crystal; symmetry; case; expt.; theory; remark; result
DyIS; Pmmn, orthorhombic; free holes; -; HSE06; -; "Seebeck coefficient α for a doping density of 1e+18/cm³ at 900 K 729 μV/K; Seebeck coefficient α for a doping density of 1e+19/cm³ at 900 K 531 μV/K; Seebeck coefficient α for a doping density of 1e+20/cm³ at 900 K 335 μV/K; Seebeck coefficient α for a doping density of 1e+21/cm³ at 900 K 155 μV/K"
ZnS (zinc sulfide); P3m1, trigonal; -; -; r2SCAN; -; "max. EO coefficient rij 2.07 pm/V; max. electro-optic FOM (n³r) 26.2 pm/V; max. EO figure of merit n³r/εr (εr parallel to the field) 3.06 pm/V"
Al₂GeO₆Sr; C2/c, monoclinic; at 600 K; -; r2SCAN; -; "cutoff frequency for 50% of the phonon heat transport 73 cm^-1; cutoff frequency for 90% of the phonon heat transport 493 cm^-1"
La3(BO3)S3; P-1; -; -; r2SCAN; -; cv at 298 K 0.351 J/g·K
Bi₃SbSe₆; P2₁/m, monoclinic; electron carriers; -; r2SCAN + spin-orbit coupling; The undoped crystal's own electrons and holes change the coefficient by 10 μV/K or more up to 10¹⁸ per cm³ at 600 K and up to 10¹⁹ at 900 K, and the second set's often at heavier doping and lower temperature too. Those values hang on the gap, and on giving electrons and holes the same relaxation time. r2SCAN usually makes a gap too narrow. HSE06 gives these bands a gap of 0.86 eV; "Seebeck coefficient α for a doping density of 1e+18/cm³ at 300 K -440 μV/K; Seebeck coefficient α for a doping density of 1e+19/cm³ at 300 K -250 μV/K; Seebeck coefficient α for a doping density of 1e+20/cm³ at 300 K -100 μV/K; Seebeck coefficient α for a doping density of 1e+21/cm³ at 300 K -33 μV/K"
AlPO₄ (aluminum phosphate); P2₁, monoclinic; -; -; r2SCAN; -; "max. EO coefficient rij 0.32 pm/V; max. electro-optic FOM (n³r) 0.97 pm/V; max. EO figure of merit n³r/εr (εr parallel to the field) 0.26 pm/V"
CuSe₇SiY₃; P6₃, hexagonal; -; -; r2SCAN; -; "upper limit of the phonon spectrum 454 cm^-1; highest zone-centre LO frequency 450 cm^-1; arithmetic mean of the phonon frequencies 160 cm^-1; Debye temperature from the first moment of the phonon density of states 307 K; maximum phonon gap 159 cm^-1; zero-point energy correction 29.7 meV atom⁻¹"
Ag₂BaF₈; I-4, tetragonal; -; -; r2SCAN; -; elastic stiffness C16 -3.0 GPa
C10H16Ag2I4N4; P-1; electrons; -; r2SCAN + spin-orbit coupling; -; "max. power factor/τ (T = 300 K) 5.1 ×10¹⁰ W/(m K² s); max. power factor/τ (T = 600 K) 7.5 ×10¹⁰ W/(m K² s); max. power factor/τ (T = 900 K) 7.9 ×10¹⁰ W/(m K² s)"
Ga₃InN₄; P3m1, trigonal; at 300 K; In0.25Ga0.75N (alloy, P63mc): thermal conductivity = 2.8 W/(m K) (film, 608 nm, 295 K, time-domain thermoreflectance); r2SCAN; -; "a-axis phonon thermal conductivity κph 99 W m-1 K-1; b-axis lattice thermal conductivity 99 W m-1 K-1; lattice thermal conductivity κl in the c direction 56 W m-1 K-1"
SiTe (silicon monotelluride); Cmc2₁, orthorhombic; -; -; r2SCAN and r2SCAN+rVV10; -; "max. EO coefficient rij 28.6 pm/V; max. electro-optic FOM (n³r) 1059 pm/V; max. EO figure of merit n³r/εr (εr parallel to the field) 66.5 pm/V"
Fe₂O₁₂P₃Sn; R-3c, rhombohedral; -; -; r2SCAN+U; "Force constants that were fitted to randomly displaced supercells do give a clearly imaginary mode, which these waves may have missed; without LO-TO splitting"; highest-frequency Γ mode without LO–TO splitting 1208 cm^-1
Mg₂O₈Sn₃; P6₃mc, hexagonal; -; -; r2SCAN; -; "average vibrational frequency of the magnesium atoms 308 cm^-1; average vibrational frequency of the tin atoms 211 cm^-1; average vibrational frequency of the oxygen atoms 460 cm^-1"
As₃Cd₂SbSn₂; C2, monoclinic; -; -; r2SCAN + spin-orbit coupling; The undoped crystal's own electrons and holes change the coefficient by 10 μV/K or more up to 10¹⁹ per cm³ at 300 K, up to 10¹⁹ at 600 K and up to 10²⁰ at 900 K, and the second set's often at heavier doping and lower temperature too. Those values, of which some even have their sign reversed, hang on the gap, and on giving electrons and holes the same relaxation time. r2SCAN usually makes a gap too narrow. HSE06 gives these bands a gap of 0.11 eV; "intrinsic conductivity per unit relaxation time (σ/τ) at T = 300 K 0.41 ×10¹⁸ per Ω m s; intrinsic conductivity per unit relaxation time (σ/τ) at T = 600 K 1.2 ×10¹⁸ per Ω m s; intrinsic conductivity per unit relaxation time (σ/τ) at T = 900 K 2.2 ×10¹⁸ per Ω m s"
AsGa₄P₃; P-43m, cubic; electron carriers; -; HSE06 + spin-orbit coupling; -; "Seebeck coefficient α for a doping density of 1e+18/cm³ at 900 K -586 μV/K; Seebeck coefficient α for a doping density of 1e+19/cm³ at 900 K -394 μV/K; Seebeck coefficient α for a doping density of 1e+20/cm³ at 900 K -242 μV/K; Seebeck coefficient α for a doping density of 1e+21/cm³ at 900 K -148 μV/K"
AgCu₃; P4/nmm, tetragonal; -; -; r2SCAN; -; phonon energy at which the cumulative resistivity at 77 K reaches 50% of its total 12 meV
CrF₅SZn; P1, triclinic; -; -; r2SCAN+U; without LO-TO splitting; highest-frequency Γ mode without LO–TO splitting 643 cm^-1
CoGa₈Y₂; P4/mmm, tetragonal; -; -; r2SCAN; -; "plasma frequency 5.1 eV; vF,rms 0.73 ×10⁶ m/s; density of states at the Fermi level for both spins 0.33 per eV per atom; total e–ph coupling constant 0.45; λtr 0.48; median phonon energy weighted by α_tr²F(ω)/ω 12 meV"
As₃Ce₄; I-43d, cubic; -; -; r2SCAN+rVV10; -; "dω/dP of the highest-frequency phonon 4.0 cm-1/GPa; γi of the highest-frequency mode 1.49; minimum Grüneisen coefficient of vibrational modes with wavenumbers of at least 50 cm-1 0.2; incompressibility 64 GPa"
Cs₂MnSe₂; Ibam, orthorhombic; at 300 K; -; r2SCAN+rVV10; -; "median speed of the phonons responsible for heat conduction along the hardest heat-flow direction 0.95 km s⁻¹; median lifetime of the phonons responsible for heat conduction along the hardest heat-flow direction 4.1 ps"
In₇Mg; Fm-3m, cubic; -; -; r2SCAN; -; "plasma frequency 8.4 eV; vF,rms 1.34 ×10⁶ m/s; logarithmic average phonon frequency ω_log 6.4 meV; α²F(ω)/ω-weighted RMS phonon energy 8.5 meV; λ⟨ω²⟩ 62 meV²; phonon energy ħω where cumulative λ(ω) reaches λ/2 6.2 meV"
B₆HfO₁₈Sr₇; R-3, rhombohedral; -; -; r2SCAN; -; cv at 298 K 0.479 J/g·K
Ba₃CuO₆Pt; C2/c, monoclinic; at 600 K; -; r2SCAN; -; "wavenumber below which modes carry 50% of the heat in a polycrystal with 100 nm grains 58 cm^-1; wavenumber below which modes carry 90% of the heat in a polycrystal with 100 nm grains 179 cm^-1"
cubic perovskite potassium zinc fluoride; -; -; -; r2SCAN; -; ΔEf -2.84 eV atom⁻¹
Ag₂HgSe₂SiTe₂; C2, monoclinic; electron carriers; -; r2SCAN + spin-orbit coupling; The undoped crystal's own electrons and holes change the coefficient by 10 μV/K or more up to 10¹⁹ per cm³ at 900 K, and the second set's often at heavier doping and lower temperature too. Those values hang on the gap, and on giving electrons and holes the same relaxation time. r2SCAN usually makes a gap too narrow. HSE06 gives these bands a gap of 0.88 eV; "Seebeck coefficient α for a doping density of 1e+18/cm³ at 600 K -367 μV/K; Seebeck coefficient α for a doping density of 1e+19/cm³ at 600 K -212 μV/K; Seebeck coefficient α for a doping density of 1e+20/cm³ at 600 K -125 μV/K"
Ca₂Li₄MgN₆Si₂; C2/m, monoclinic; free holes; -; r2SCAN + spin-orbit coupling; -; "Seebeck coefficient α for a doping density of 1e+18/cm³ at 900 K 812 μV/K; Seebeck coefficient α for a doping density of 1e+19/cm³ at 900 K 614 μV/K; Seebeck coefficient α for a doping density of 1e+20/cm³ at 900 K 415 μV/K; Seebeck coefficient α for a doping density of 1e+21/cm³ at 900 K 219 μV/K"
AsCuO₄Pb; P-1, triclinic; -; -; r2SCAN; -; "lattice vibrational free energy at 50 K 62 meV atom⁻¹; lattice vibrational free energy at 100 K 58 meV atom⁻¹; lattice vibrational free energy at 200 K 43 meV atom⁻¹; lattice vibrational free energy at 298 K 20 meV atom⁻¹; lattice vibrational free energy at 600 K -87 meV atom⁻¹; lattice vibrational free energy at 1000 K -284 meV atom⁻¹"
Cu₂FeSnS₄ (CFTS); P-42m, tetragonal; at 300 K; -; r2SCAN; -; "a-axis phonon thermal conductivity κph 9.4 W m-1 K-1; b-axis lattice thermal conductivity 9.4 W m-1 K-1; lattice thermal conductivity κl in the c direction 9.1 W m-1 K-1"
CaIrO₈Zr₂; Cmmm, orthorhombic; -; -; r2SCAN and HSE06; -; "wavenumber of the most intense infrared band 558 cm^-1; intensity of the strongest IR band 4402 km/mol; total infrared intensity 21179 km/mol; ωLO,max 805 cm^-1"
O₆PtScTa; P4₂nm, tetragonal; at 600 K; -; r2SCAN; -; "κph 6.9 W m-1 K-1; isotopically pure κph 6.9 W m-1 K-1; κ_lat (grain size 100 nm) 4.6 W m-1 K-1; phonon thermal diffusivity 2.1 mm²/s; ρc_v 3.28 MJ/(m³ K); heat-capacity-weighted anharmonic linewidth (% of frequency) 2.7"
Al2Se2S; I41md; at 300 K; -; r2SCAN+rVV10; -; "a-axis phonon thermal conductivity κph 4.4 W m-1 K-1; b-axis lattice thermal conductivity 4.4 W m-1 K-1; lattice thermal conductivity κl in the c direction 3.9 W m-1 K-1"
HfO₅Y₂; Pnma, orthorhombic; at 300 K; -; r2SCAN; -; "wavenumber below which modes carry 50% of the heat in a polycrystal with 100 nm grains 80 cm^-1; wavenumber below which modes carry 90% of the heat in a polycrystal with 100 nm grains 202 cm^-1"